1. Ruddlesden-Popper strontium orthotitanate (No. 139): r2SCAN+rVV10 (remark: without LO-TO splitting) highest Γ-point phonon frequency 570 1/cm; vs observed: highest zone-centre phonon = 578 cm⁻¹ (powder, Raman)
2. hcp Tb (P63/mmc): PBEsol (remark: 4f moments left out) spin contribution to the Tb magnetic moment 0.00 Bohr magnetons; vs observed: ordered moment = 9.5 μB (hcp, for Tb, neutron diffraction)